Simulation summary

crystal & symmetry & theory & remark & result & measured \\
\hline
Sn4As3 & R-3m, no. 166 & rev-vdW-DF2 & - & lattice constant a 4.128 Å; lattice constant c 36.455 Å & a = 4.09, c = 36.06 Å (laitakarite type) \\
calciotantite (CaTa4O11) & - & PBE+D3 & - & lattice constant a 6.241 Å; lattice constant c 12.319 Å & a = 6.217, c = 12.271 Å (diffraction) \\
B2 ScPt & Pm-3m & HSE06 hybrid DFT & - & lattice constant a 3.287 Å & a = 3.268 Å (CsCl type) \\
TlAsSe2 & P2_1/c, no. 14 & PBE0 & it relaxed far from the starting structure & lattice constant a 6.461 Å; lattice constant b 24.163 Å; lattice constant c 12.956 Å; cell angle β 103.77 degrees & - \\